Relaxed structures from a DFT study of Ag on Si's site in SiO2 (P3221)

They can include metastable forms and reference structures, such as a clean host or a free molecule. Learned potentials proposed many of the starting structures, and made any amorphous part.

A periodic cell (AgO48Si23, charge -1), relaxed in r2SCAN with forces of up to 0.29 eV/Å left:
72
Lattice="-4.9196 -8.521 0 -9.8392 0 0 0 0 -10.8317" pbc="T T T"
Si -13.417 -6.285 -10.772
Si -6.108 -1.964 -10.726
O -9.489 -2.086 -10.504
O -6.992 -5.976 -10.283
O -11.923 -6.137 -10.19
O -4.609 -1.746 -10.176
O -9.383 -6.708 -9.697
O -2.151 -2.545 -9.748
O -4.574 -6.625 -9.55
O -7.099 -2.403 -9.528
Si -10.867 -6.696 -9.071
Si -8.656 -2.167 -9.117
Si -6.08 -6.418 -9.014
Si -3.581 -2.261 -9.042
O -11.141 -8.228 -8.656
O -6.586 -7.794 -8.353
O -4.091 -3.63 -8.358
O -8.977 -0.761 -8.411
O -9.133 -3.507 -8.313
O -10.851 -5.556 -7.893
O -6.134 -5.225 -7.92
O -3.454 -1.128 -7.913
Si -7.472 -8.518 -7.215
Si -10.031 -4.319 -7.24
Si -5.08 -4.217 -7.212
Ag -7.576 -0.012 -7.212
O -11.066 -3.274 -6.559
O -8.391 -7.383 -6.544
O -5.882 -2.982 -6.536
O -4.198 -5.075 -6.162
O -9.056 -4.896 -6.077
O -1.702 -0.723 -6.05
O -13.837 -7.823 -5.939
O -6.161 -0.285 -5.833
Si -8.517 -6.261 -5.404
Si -11.023 -2.114 -5.428
Si -5.927 -1.817 -5.384
Si -3.719 -6.375 -5.299
O -12.011 -6.1 -4.877
O -9.523 -1.917 -4.884
O -7.079 -5.969 -4.717
O -4.464 -1.787 -4.719
O -9.52 -6.784 -4.253
O -7.018 -2.355 -4.292
O -2.096 -2.598 -4.172
O -4.586 -6.42 -3.932
Si -11.015 -6.562 -3.69
Si -8.504 -2.24 -3.681
Si -6.121 -6.413 -3.49
Si -3.55 -2.323 -3.525
O -6.567 -7.875 -2.967
O -8.974 -3.626 -2.99
O -11.558 -7.872 -2.93
O -4.211 -3.637 -2.876
O -10.931 -5.383 -2.587
O -8.54 -1.093 -2.535
O -3.474 -1.178 -2.392
O -6.174 -5.344 -2.277
Si -10.003 -4.26 -1.913
Si -7.591 -0.008 -1.805
Si -2.559 0 -1.801
Si -5.117 -4.264 -1.69
O -11.057 -3.169 -1.34
O -8.42 -7.368 -1.199
O -13.455 -7.438 -1.079
O -6.038 -3.157 -0.985
O -9.092 -4.881 -0.726
O -6.641 -0.665 -0.68
O -4.083 -4.911 -0.627
O -1.62 -0.63 -0.648
Si -8.464 -6.21 -0.073
Si -11.02 -2.096 -0.131

A periodic cell (AgO48Si23, charge -2, atomic moments summing to 0.9 μB), relaxed in r2SCAN with forces of up to 0.23 eV/Å left:
72
Lattice="-4.9196 -8.521 0 -9.8392 0 0 0 0 -10.8317" pbc="T T T"
Si -6.138 -2.035 -10.809
O -11.884 -5.753 -10.357
O -9.493 -1.828 -10.21
O -4.657 -1.783 -10.206
O -7.029 -5.951 -10.135
O -9.488 -6.809 -9.763
O -2.171 -2.482 -9.734
O -4.545 -6.526 -9.643
O -7.108 -2.564 -9.645
O -11.754 -7.997 -9.159
Si -11.021 -6.603 -9.247
Si -3.607 -2.21 -9.061
Si -8.594 -2.431 -8.969
Si -5.981 -6.354 -8.949
O -9.192 -3.942 -8.658
O -6.475 -7.757 -8.324
O -4.092 -3.536 -8.295
O -3.469 -1.015 -7.994
O -10.911 -5.698 -7.884
O -6.014 -5.194 -7.815
O -8.693 -1.637 -7.631
Si -10.012 -4.457 -7.362
Ag -12.198 -8.512 -7.25
Si -7.401 -8.511 -7.246
Si -5.092 -4.048 -7.12
O -13.592 -6.878 -6.828
O -10.946 -3.322 -6.664
O -6.008 -2.826 -6.588
O -8.37 -7.466 -6.502
O -8.999 -4.95 -6.19
O -1.574 -0.76 -6.165
O -4.253 -4.565 -5.836
Si -3.655 -6.068 -5.501
Si -10.911 -2.158 -5.534
Si -8.511 -6.277 -5.428
O -6.825 -0.498 -5.345
Si -6.108 -1.899 -5.239
O -7.072 -6 -4.759
O -12.011 -5.916 -4.821
O -9.478 -1.978 -4.838
O -4.57 -1.702 -4.736
O -9.558 -6.709 -4.28
O -4.558 -6.656 -4.255
O -2.118 -2.563 -4.345
O -6.974 -2.726 -4.114
Si -11.037 -6.464 -3.669
Si -6.018 -6.488 -3.636
Si -8.465 -2.316 -3.634
Si -3.538 -2.262 -3.647
O -6.486 -7.905 -3.018
O -4.136 -3.593 -2.97
O -11.517 -7.792 -2.905
O -9 -3.652 -2.913
O -8.482 -1.083 -2.574
O -10.943 -5.341 -2.503
O -3.392 -1.152 -2.471
O -6.003 -5.398 -2.447
Si -12.472 -8.506 -1.831
Si -7.403 -8.508 -1.836
Si -9.983 -4.264 -1.807
Si -5.074 -4.236 -1.83
O -8.303 -7.34 -1.196
O -10.921 -3.11 -1.19
O -13.38 -7.394 -1.085
O -6.046 -3.176 -1.125
O -6.61 -0.717 -0.759
O -9.035 -4.899 -0.672
O -4.081 -4.838 -0.726
O -1.562 -0.595 -0.66
Si -13.371 -6.172 -0.012
Si -8.448 -6.241 -0.009
Si -10.944 -2.004 -0.017

A periodic cell (AgO48Si23, charge +3, net moment 2 μB), relaxed in HSE06 with forces of up to 0.21 eV/Å left:
72
Lattice="-4.9196 -8.521 0 -9.8392 0 0 0 0 -10.8317" pbc="T T T"
Si -13.393 -6.19 -10.83
O -11.889 -5.966 -10.262
O -9.515 -1.94 -10.312
O -6.975 -6.042 -10.153
O -4.548 -1.694 -10.229
O -6.982 -2.579 -9.786
O -9.436 -6.808 -9.74
O -4.495 -6.524 -9.575
O -2.13 -2.617 -9.644
Si -8.49 -2.651 -9.365
Si -10.906 -6.601 -9.185
Si -3.572 -2.2 -9.04
Si -5.973 -6.403 -8.946
O -8.998 -3.87 -8.502
O -11.49 -7.92 -8.425
O -6.38 -7.815 -8.284
O -4.167 -3.518 -8.347
O -3.45 -1.006 -7.966
O -10.748 -5.658 -7.77
O -6.002 -5.279 -7.776
O -8.698 -1.434 -7.838
O -8.795 -0.246 -7.789
Si -7.392 -8.489 -7.236
Si -9.894 -4.33 -7.23
Si -5.159 -4.035 -7.201
O -10.855 -3.183 -6.683
O -6.139 -2.865 -6.676
Ag -11.034 -7.403 -6.621
O -8.311 -7.346 -6.537
O -8.934 -4.839 -6.057
O -1.631 -0.699 -6.079
O -4.24 -4.479 -5.924
O -6.853 -0.442 -5.814
Si -10.992 -2.099 -5.467
Si -8.622 -6.268 -5.396
Si -6.18 -1.852 -5.412
O -10.087 -6.822 -4.794
O -4.682 -1.692 -4.794
O -9.591 -1.864 -4.747
Si -3.953 -5.156 -4.529
O -12.285 -5.644 -4.4
O -2.251 -2.658 -4.404
O -7.551 -6.094 -4.26
O -4.921 -6.379 -4.212
O -7.098 -2.468 -4.243
Si -3.647 -2.27 -3.734
Si -11.182 -6.497 -3.58
Si -8.555 -2.267 -3.583
Si -6.292 -6.544 -3.375
O -4.239 -3.896 -3.29
O -11.691 -7.889 -3.012
O -6.511 -8.057 -2.909
O -8.986 -3.672 -2.941
O -3.508 -1.325 -2.451
O -10.588 -5.625 -2.404
O -8.539 -1.163 -2.403
O -6.144 -5.454 -2.183
Si -9.847 -4.344 -1.778
Si -5.1 -4.312 -1.791
Si -2.584 -0.148 -1.783
Si -7.619 -0.003 -1.786
O -5.82 -2.981 -1.316
O -8.359 -7.434 -1.195
O -10.944 -3.323 -1.175
O -13.43 -7.375 -1.089
O -3.992 -4.822 -0.764
O -6.605 -0.58 -0.658
O -8.88 -4.866 -0.59
O -1.697 -0.784 -0.618
Si -5.966 -1.931 -0.086
Si -8.389 -6.306 -0.033
Si -11.036 -2.184 -0.044

A periodic cell (AgO48Si23, charge +2, net moment 3 μB), relaxed in HSE06 with forces of up to 0.34 eV/Å left:
72
Lattice="-4.9196 -8.521 0 -9.8392 0 0 0 0 -10.8317" pbc="T T T"
O -11.877 -5.975 -10.306
O -9.512 -1.898 -10.324
O -6.955 -6.006 -10.173
O -4.549 -1.692 -10.197
O -6.994 -2.549 -9.795
O -9.417 -6.743 -9.709
O -4.494 -6.593 -9.625
O -2.124 -2.503 -9.606
Si -8.494 -2.58 -9.339
Si -10.921 -6.599 -9.169
Si -5.958 -6.429 -8.981
Si -3.583 -2.175 -8.994
O -11.458 -7.973 -8.561
O -8.991 -3.796 -8.475
O -6.427 -7.833 -8.338
O -4.143 -3.513 -8.308
O -10.843 -5.559 -7.855
O -8.717 -1.352 -7.862
O -3.49 -1.002 -7.901
O -5.925 -5.337 -7.791
O -8.75 -0.153 -7.806
Si -9.97 -4.314 -7.274
Si -7.42 -8.454 -7.233
Si -5.117 -4.093 -7.17
O -10.882 -3.117 -6.715
Ag -11.084 -7.525 -6.573
O -8.342 -7.306 -6.563
O -6.144 -2.987 -6.625
O -9.039 -4.828 -6.074
O -1.619 -0.631 -6.08
O -4.184 -4.559 -5.915
O -7.015 -0.616 -5.749
Si -11.004 -2.055 -5.49
Si -8.599 -6.217 -5.407
Si -6.286 -1.962 -5.369
O -9.616 -1.865 -4.731
O -4.782 -1.748 -4.747
O -9.874 -6.808 -4.564
O -7.32 -5.972 -4.5
Si -3.833 -5.181 -4.506
O -12.151 -5.618 -4.398
O -2.291 -2.6 -4.448
O -7.145 -2.69 -4.2
O -4.761 -6.418 -4.108
Si -3.678 -2.258 -3.736
Si -8.592 -2.345 -3.584
Si -11.096 -6.508 -3.528
Si -6.237 -6.498 -3.448
O -4.183 -3.905 -3.273
O -11.691 -7.905 -3.051
O -6.592 -7.984 -2.976
O -9.151 -3.714 -2.952
O -3.519 -1.289 -2.468
O -8.503 -1.231 -2.412
O -10.699 -5.662 -2.24
O -6.163 -5.415 -2.241
Si -5.083 -4.323 -1.804
Si -2.602 -0.099 -1.812
Si -7.597 -0.04 -1.828
Si -9.929 -4.357 -1.715
O -5.775 -2.994 -1.29
O -8.367 -7.407 -1.172
O -13.424 -7.433 -1.117
O -11 -3.315 -1.105
O -3.998 -4.883 -0.786
O -1.668 -0.746 -0.685
O -6.559 -0.593 -0.714
O -8.876 -4.826 -0.583
Si -5.955 -1.925 -0.079
Si -8.393 -6.269 -0.012
Si -13.365 -6.245 -0.027
Si -11.041 -2.124 -0.028

A periodic cell (AgO48Si23, charge +1, net moment 2 μB), relaxed in HSE06 with forces of up to 0.16 eV/Å left:
72
Lattice="-4.9196 -8.521 0 -9.8392 0 0 0 0 -10.8317" pbc="T T T"
Si -8.489 -6.28 -10.806
Si -3.609 -6.235 -10.83
O -11.972 -5.999 -10.223
O -4.682 -1.758 -10.198
O -7.087 -5.989 -10.067
O -9.533 -1.817 -10.145
O -7.1 -2.664 -9.755
O -2.193 -2.513 -9.753
O -9.543 -6.863 -9.72
O -4.577 -6.645 -9.598
Si -11.009 -6.64 -9.104
Si -8.557 -2.557 -9.106
Si -3.615 -2.203 -9.078
Si -6.025 -6.393 -8.935
O -11.576 -8.139 -8.679
O -9.179 -3.945 -8.562
O -4.096 -3.541 -8.32
O -6.42 -7.785 -8.233
O -3.468 -1.024 -7.998
O -10.942 -5.682 -7.801
O -5.946 -5.267 -7.768
O -8.499 -1.76 -7.676
Ag -13.079 -8.474 -7.31
Si -10.029 -4.451 -7.269
Si -5.098 -4.033 -7.173
Si -2.516 -0.004 -7.218
O -13.182 -6.596 -6.795
O -6.04 -2.83 -6.653
O -10.948 -3.293 -6.631
O -8.399 -7.483 -6.477
O -1.548 -0.747 -6.167
O -9.032 -4.965 -6.122
O -4.267 -4.484 -5.837
O -6.69 -0.415 -5.74
Si -10.973 -2.144 -5.487
Si -8.553 -6.313 -5.389
Si -3.623 -5.841 -5.292
Si -6.102 -1.921 -5.325
O -9.525 -1.924 -4.821
O -7.135 -6.005 -4.705
O -4.648 -1.676 -4.695
O -12.017 -5.787 -4.642
O -4.643 -6.714 -4.424
O -9.622 -6.78 -4.275
O -2.187 -2.535 -4.34
O -7.068 -2.564 -4.214
Si -11.023 -6.498 -3.552
Si -6.061 -6.519 -3.633
Si -8.546 -2.331 -3.606
Si -3.586 -2.239 -3.609
O -11.643 -7.873 -2.998
O -6.492 -7.928 -2.999
O -4.079 -3.641 -2.984
O -9.025 -3.714 -2.943
O -5.913 -5.427 -2.47
O -8.533 -1.154 -2.497
O -3.441 -1.142 -2.438
O -10.876 -5.474 -2.328
Si -7.421 -8.515 -1.814
Si -9.943 -4.296 -1.755
Si -5.024 -4.252 -1.83
Si -7.614 -0.018 -1.816
O -8.324 -7.346 -1.171
O -10.878 -3.127 -1.177
O -5.984 -3.112 -1.238
O -13.442 -7.402 -1.117
O -6.671 -0.666 -0.677
O -9.007 -4.882 -0.582
O -4.114 -4.856 -0.647
O -1.573 -0.605 -0.649
Si -10.973 -2.016 -0.021
Si -6.11 -2.038 -0.046

A periodic cell (AgO48Si23, charge -1), relaxed in HSE06:
72
Lattice="-4.9196 -8.521 0 -9.8392 0 0 0 0 -10.8317" pbc="T T T"
Si -8.55 -6.323 -10.769
Si -3.585 -6.19 -10.826
Si -10.947 -2.022 -10.808
O -11.974 -5.897 -10.21
O -4.677 -1.802 -10.187
O -9.534 -1.812 -10.072
O -7.169 -6.006 -10.008
O -9.62 -6.936 -9.749
O -4.647 -6.533 -9.666
O -7.116 -2.683 -9.733
O -2.196 -2.537 -9.743
Si -11.103 -6.726 -9.097
Si -3.613 -2.223 -9.056
Si -8.546 -2.548 -9.009
Si -6.045 -6.345 -8.91
O -11.798 -8.123 -8.826
O -9.186 -3.984 -8.601
O -4.083 -3.538 -8.268
O -6.394 -7.759 -8.215
O -3.436 -1.01 -8.018
O -10.896 -5.743 -7.81
O -6.006 -5.192 -7.776
O -8.452 -1.83 -7.588
Si -10.012 -4.505 -7.306
Ag -13.076 -8.518 -7.215
Si -2.481 -0.007 -7.219
Si -5.097 -4.027 -7.107
O -13.364 -6.686 -6.839
O -10.926 -3.342 -6.639
O -5.992 -2.799 -6.6
O -8.363 -7.5 -6.461
O -1.533 -0.79 -6.182
O -9 -4.983 -6.139
O -4.267 -4.546 -5.812
O -6.827 -0.378 -5.64
Si -10.973 -2.196 -5.5
Si -8.533 -6.32 -5.385
Si -3.62 -5.981 -5.411
Si -6.167 -1.784 -5.334
O -9.566 -1.98 -4.763
O -7.112 -6.034 -4.694
O -12.033 -5.845 -4.681
O -4.671 -1.592 -4.701
O -4.607 -6.73 -4.355
O -2.234 -2.556 -4.382
O -9.597 -6.762 -4.262
O -7.047 -2.571 -4.201
Si -3.628 -2.209 -3.655
Si -11.035 -6.483 -3.594
Si -6.023 -6.529 -3.621
Si -8.508 -2.314 -3.595
O -6.473 -7.93 -2.967
O -4.163 -3.582 -3.014
O -11.569 -7.827 -2.902
O -8.943 -3.685 -2.871
O -8.521 -1.103 -2.515
O -10.887 -5.385 -2.42
O -5.93 -5.436 -2.446
O -3.405 -1.154 -2.447
Si -9.932 -4.287 -1.756
Si -5.037 -4.245 -1.845
Si -7.586 -0.002 -1.794
Si -2.487 -0.008 -1.795
O -8.316 -7.371 -1.151
O -6.01 -3.164 -1.178
O -10.84 -3.103 -1.161
O -13.415 -7.405 -1.069
O -4.041 -4.832 -0.73
O -6.651 -0.714 -0.697
O -9.053 -4.938 -0.582
O -1.572 -0.618 -0.615
Si -6.127 -2.062 -0.006

A periodic cell (AgO48Si23, charge -2, net moment 1 μB), relaxed in HSE06:
72
Lattice="-4.9196 -8.521 0 -9.8392 0 0 0 0 -10.8317" pbc="T T T"
Si -8.499 -6.288 -10.788
Si -13.399 -6.217 -10.791
Si -6.155 -2.067 -10.805
Si -10.925 -2.003 -10.811
O -11.935 -5.964 -10.203
O -4.693 -1.813 -10.181
O -9.526 -1.808 -10.069
O -7.11 -5.944 -10.048
O -9.538 -6.901 -9.753
O -2.203 -2.503 -9.769
O -7.147 -2.687 -9.711
O -4.632 -6.529 -9.636
Si -11.041 -6.81 -9.096
Si -3.612 -2.197 -9.058
Si -8.582 -2.568 -8.963
Si -6.028 -6.28 -8.893
O -11.642 -8.221 -8.841
O -9.24 -4.043 -8.687
O -6.447 -7.667 -8.189
O -4.028 -3.506 -8.234
O -3.436 -0.955 -8.059
O -10.876 -5.811 -7.804
O -6.013 -5.09 -7.8
O -8.577 -1.921 -7.54
Si -10.007 -4.548 -7.349
Ag -13.115 -8.518 -7.215
Si -7.401 -8.514 -7.215
Si -5.084 -3.959 -7.087
O -13.513 -6.598 -6.89
O -10.932 -3.413 -6.638
O -5.948 -2.695 -6.627
O -8.355 -7.552 -6.37
O -8.951 -5.002 -6.203
O -1.527 -0.841 -6.241
O -4.315 -4.467 -5.751
O -6.709 -0.282 -5.594
Si -3.664 -5.943 -5.47
Si -10.945 -2.228 -5.539
Si -8.529 -6.307 -5.376
Si -6.112 -1.695 -5.336
O -9.546 -1.983 -4.8
O -7.118 -5.995 -4.67
O -12.063 -5.829 -4.733
O -4.61 -1.607 -4.676
O -4.604 -6.692 -4.354
O -2.183 -2.568 -4.383
O -9.605 -6.687 -4.247
O -7.009 -2.538 -4.231
Si -6.008 -6.496 -3.62
Si -11.071 -6.434 -3.63
Si -8.473 -2.285 -3.643
Si -3.572 -2.224 -3.642
O -6.448 -7.908 -2.98
O -4.108 -3.574 -2.951
O -11.565 -7.753 -2.862
O -8.917 -3.644 -2.893
O -8.511 -1.063 -2.572
O -10.922 -5.299 -2.482
O -5.906 -5.419 -2.431
O -3.341 -1.157 -2.441
Si -12.505 -8.509 -1.802
Si -7.363 -8.514 -1.8
Si -9.922 -4.256 -1.798
Si -5.004 -4.245 -1.805
O -8.268 -7.358 -1.155
O -10.818 -3.08 -1.167
O -5.998 -3.188 -1.133
O -13.433 -7.431 -1.04
O -9.035 -4.942 -0.653
O -4.01 -4.854 -0.7
O -6.658 -0.746 -0.732
O -1.52 -0.591 -0.623

A periodic cell (AgO48Si23, charge -3), relaxed in HSE06:
72
Lattice="-4.9196 -8.521 0 -9.8392 0 0 0 0 -10.8317" pbc="T T T"
Si -3.66 -6.233 -10.822
Si -10.918 -1.992 -10.791
Si -6.275 -1.65 -10.501
O -11.989 -6.252 -10.279
O -4.66 -1.577 -10.195
O -7.132 -5.982 -9.995
O -9.522 -1.904 -10.044
O -9.509 -7.071 -9.918
O -2.222 -2.313 -9.715
O -4.676 -6.59 -9.628
O -7.174 -2.634 -9.55
Si -11.009 -7.146 -9.305
O -6.526 -0.154 -9.289
Si -3.653 -2.002 -9.046
Si -8.656 -2.693 -8.879
Si -6.032 -6.273 -8.832
O -9.306 -4.232 -8.779
O -4.072 -3.341 -8.273
O -6.484 -7.603 -8.049
O -10.867 -6.2 -7.958
O -3.528 -0.782 -7.997
O -5.995 -5.005 -7.838
Si -10.016 -4.901 -7.479
O -8.819 -2.155 -7.433
Si -5.089 -3.858 -7.12
Ag -8.31 -0.139 -7.111
Si -2.386 -0.088 -7.112
O -3.883 -6.636 -6.862
O -10.928 -3.848 -6.63
O -5.993 -2.651 -6.599
O -8.866 -5.407 -6.451
O -1.462 -1.228 -6.497
O -7.973 -7.813 -5.899
O -4.235 -4.351 -5.838
Si -10.912 -2.544 -5.663
O -6.482 -0.161 -5.617
Si -3.695 -5.872 -5.528
Si -8.429 -6.408 -5.284
Si -6.053 -1.613 -5.319
O -12.044 -5.822 -4.858
O -9.564 -2.274 -4.845
O -4.555 -1.666 -4.66
O -7.168 -5.765 -4.509
O -2.186 -2.739 -4.484
O -9.6 -6.674 -4.229
O -4.597 -6.364 -4.25
O -7.001 -2.4 -4.202
Si -11.095 -6.384 -3.705
Si -8.492 -2.256 -3.659
Si -3.489 -2.265 -3.656
Si -5.99 -6.228 -3.498
O -6.301 -7.722 -2.968
O -11.654 -7.637 -2.879
O -4.095 -3.458 -2.767
O -8.674 -0.906 -2.774
O -8.838 -3.527 -2.725
O -10.907 -5.196 -2.605
O -3.09 -1.106 -2.593
O -5.957 -5.191 -2.267
Si -7.193 -8.469 -1.868
Si -12.673 -8.415 -1.911
Si -9.926 -4.236 -1.784
Si -5.056 -4.013 -1.581
O -8.144 -7.354 -1.221
O -13.638 -7.336 -1.177
O -10.886 -3.143 -1.089
O -5.971 -2.948 -0.864
O -6.899 -0.7 -0.846
O -9.078 -5.017 -0.673
O -1.379 -0.583 -0.685
O -4.033 -4.772 -0.555
Si -8.452 -6.333 -0.008

A periodic cell (AgO48Si23, charge -1, net moment 2 μB), relaxed in HSE06:
72
Lattice="-4.9196 -8.521 0 -9.8392 0 0 0 0 -10.8317" pbc="T T T"
Si -8.52 -6.3 -10.787
Si -13.427 -6.222 -10.806
Si -6.151 -2.069 -10.811
Si -10.954 -2.028 -10.821
O -11.97 -5.996 -10.171
O -4.701 -1.806 -10.164
O -9.544 -1.834 -10.089
O -7.127 -5.981 -10.05
O -2.213 -2.538 -9.763
O -9.567 -6.899 -9.729
O -7.146 -2.674 -9.706
O -4.637 -6.587 -9.647
Si -11.031 -6.717 -9.05
Si -3.62 -2.232 -9.051
Si -8.591 -2.571 -8.986
Si -6.044 -6.353 -8.913
O -11.582 -8.186 -8.699
O -9.23 -4.034 -8.645
O -4.061 -3.563 -8.27
O -6.449 -7.756 -8.235
O -3.451 -1.025 -8.006
O -10.904 -5.745 -7.763
O -6.015 -5.188 -7.792
O -8.573 -1.878 -7.571
Si -10.011 -4.491 -7.3
Ag -8.063 0 -7.214
Si -2.506 -0.004 -7.216
Si -5.092 -4.038 -7.119
O -13.485 -6.642 -6.855
O -5.994 -2.788 -6.658
O -10.938 -3.341 -6.632
O -8.377 -7.491 -6.452
O -1.564 -0.783 -6.172
O -8.984 -4.96 -6.141
O -4.315 -4.495 -5.771
O -6.643 -0.333 -5.746
Si -10.973 -2.182 -5.505
Si -8.542 -6.304 -5.382
Si -3.669 -5.957 -5.436
Si -6.108 -1.803 -5.38
O -9.563 -1.939 -4.779
O -7.133 -6.015 -4.668
O -12.065 -5.854 -4.712
O -4.639 -1.63 -4.708
O -2.206 -2.567 -4.362
O -9.621 -6.743 -4.274
O -4.621 -6.704 -4.338
O -7.051 -2.507 -4.252
Si -11.065 -6.469 -3.617
Si -6.033 -6.514 -3.607
Si -8.51 -2.297 -3.619
Si -3.603 -2.232 -3.64
O -6.477 -7.922 -2.964
O -4.145 -3.589 -2.971
O -11.578 -7.825 -2.917
O -8.946 -3.676 -2.908
O -3.407 -1.151 -2.451
O -8.511 -1.109 -2.517
O -10.908 -5.37 -2.443
O -5.934 -5.43 -2.42
Si -9.935 -4.28 -1.788
Si -5.03 -4.252 -1.808
Si -7.582 -0.004 -1.796
Si -2.489 -0.007 -1.797
O -6.011 -3.169 -1.153
O -10.847 -3.105 -1.181
O -13.418 -7.411 -1.075
O -8.321 -7.375 -1.148
O -4.038 -4.849 -0.688
O -6.662 -0.711 -0.678
O -9.048 -4.937 -0.623
O -1.57 -0.62 -0.624

A periodic cell (AgO48Si23, charge +1, net moment 4 μB), relaxed in HSE06:
72
Lattice="-4.9196 -8.521 0 -9.8392 0 0 0 0 -10.8317" pbc="T T T"
Si -13.438 -6.238 -10.818
O -11.942 -5.978 -10.266
O -6.992 -5.966 -10.193
O -9.558 -1.851 -10.226
O -4.674 -1.741 -10.186
O -9.442 -6.689 -9.709
O -7.111 -2.59 -9.687
O -2.201 -2.523 -9.728
O -4.542 -6.673 -9.575
Si -10.931 -6.541 -9.153
Si -8.612 -2.557 -9.159
Si -3.629 -2.215 -9.054
Si -6.025 -6.425 -8.98
O -11.347 -8.079 -8.755
O -9.138 -3.917 -8.499
O -6.52 -7.808 -8.325
O -4.142 -3.566 -8.347
O -3.495 -1.072 -7.937
O -10.989 -5.6 -7.835
O -6.017 -5.279 -7.828
O -8.774 -1.608 -7.782
Si -7.463 -8.519 -7.224
Si -10.053 -4.42 -7.236
Si -5.127 -4.098 -7.199
Ag -7.654 -0.02 -7.233
O -13.641 -6.912 -6.679
O -10.947 -3.242 -6.606
O -6.066 -2.918 -6.607
O -8.415 -7.446 -6.509
O -9.07 -4.956 -6.09
O -1.597 -0.707 -6.125
O -4.211 -4.6 -5.935
O -6.468 -0.448 -5.666
Si -10.946 -2.088 -5.463
Si -8.552 -6.307 -5.387
Si -3.679 -5.967 -5.294
Si -6.021 -1.982 -5.284
O -9.459 -1.851 -4.874
O -7.124 -5.998 -4.713
O -12.029 -5.926 -4.738
O -4.532 -1.818 -4.729
O -9.594 -6.789 -4.258
O -4.643 -6.693 -4.258
O -7.024 -2.564 -4.172
O -2.076 -2.53 -4.246
Si -11.027 -6.513 -3.589
Si -6.106 -6.501 -3.579
Si -8.521 -2.29 -3.628
Si -3.519 -2.293 -3.569
O -6.552 -7.917 -2.978
O -9.065 -3.662 -2.998
O -11.59 -7.871 -2.947
O -4.07 -3.667 -2.934
O -8.523 -1.131 -2.502
O -10.917 -5.417 -2.419
O -5.987 -5.398 -2.421
O -3.48 -1.16 -2.425
Si -7.484 -8.513 -1.805
Si -9.977 -4.263 -1.821
Si -5.047 -4.255 -1.788
Si -7.603 -0.004 -1.805
O -8.386 -7.332 -1.189
O -10.936 -3.125 -1.207
O -6.005 -3.12 -1.178
O -13.443 -7.394 -1.115
O -8.996 -4.83 -0.665
O -6.681 -0.662 -0.655
O -4.134 -4.862 -0.614
O -1.644 -0.602 -0.631
Si -8.433 -6.205 -0.039
Si -6.111 -2.017 -0.014
Si -1.196 -2.024 -0.045

A periodic cell (AgO48Si23, net moment 3 μB), relaxed in HSE06:
72
Lattice="-4.9196 -8.521 0 -9.8392 0 0 0 0 -10.8317" pbc="T T T"
Si -13.429 -6.241 -10.81
Si -6.121 -2.017 -10.812
O -11.942 -6.02 -10.232
O -7.025 -5.956 -10.165
O -9.541 -1.828 -10.214
O -4.674 -1.75 -10.167
O -2.196 -2.519 -9.751
O -9.461 -6.735 -9.704
O -7.123 -2.558 -9.657
O -4.575 -6.652 -9.604
Si -10.942 -6.597 -9.102
Si -8.613 -2.465 -9.064
Si -3.612 -2.218 -9.05
Si -6.031 -6.396 -8.967
O -11.344 -8.119 -8.696
O -9.177 -3.886 -8.542
O -6.51 -7.78 -8.303
O -4.102 -3.564 -8.319
O -3.464 -1.06 -7.949
O -10.953 -5.61 -7.821
O -6.019 -5.239 -7.833
O -8.735 -1.616 -7.681
Si -10.031 -4.41 -7.26
Si -7.445 -8.511 -7.214
Si -5.103 -4.088 -7.173
Ag -7.69 -0.011 -7.214
O -13.593 -6.868 -6.784
O -10.943 -3.255 -6.601
O -6.019 -2.876 -6.618
O -8.394 -7.444 -6.487
O -9.036 -4.941 -6.112
O -1.592 -0.715 -6.119
O -4.257 -4.619 -5.89
O -6.466 -0.393 -5.69
Si -10.947 -2.101 -5.464
Si -8.54 -6.287 -5.385
Si -3.683 -6.044 -5.385
Si -6.021 -1.911 -5.317
O -12.045 -5.946 -4.759
O -9.483 -1.862 -4.837
O -7.12 -5.983 -4.692
O -4.538 -1.764 -4.722
O -9.593 -6.76 -4.263
O -4.63 -6.7 -4.261
O -2.098 -2.537 -4.26
O -7.013 -2.52 -4.197
Si -11.039 -6.494 -3.613
Si -6.072 -6.491 -3.581
Si -8.501 -2.278 -3.627
Si -3.532 -2.275 -3.578
O -6.538 -7.905 -2.975
O -9.006 -3.657 -2.974
O -11.569 -7.848 -2.93
O -4.091 -3.637 -2.93
O -10.916 -5.382 -2.454
O -8.505 -1.115 -2.504
O -5.97 -5.4 -2.402
O -3.455 -1.152 -2.421
Si -12.503 -8.517 -1.8
Si -7.461 -8.505 -1.801
Si -9.963 -4.254 -1.825
Si -5.036 -4.25 -1.776
O -8.371 -7.335 -1.178
O -10.91 -3.101 -1.222
O -13.435 -7.399 -1.107
O -5.998 -3.132 -1.138
O -9.023 -4.853 -0.658
O -6.662 -0.665 -0.658
O -4.085 -4.857 -0.628
O -1.619 -0.592 -0.628
Si -8.458 -6.217 -0.016
Si -10.996 -2.014 -0.04
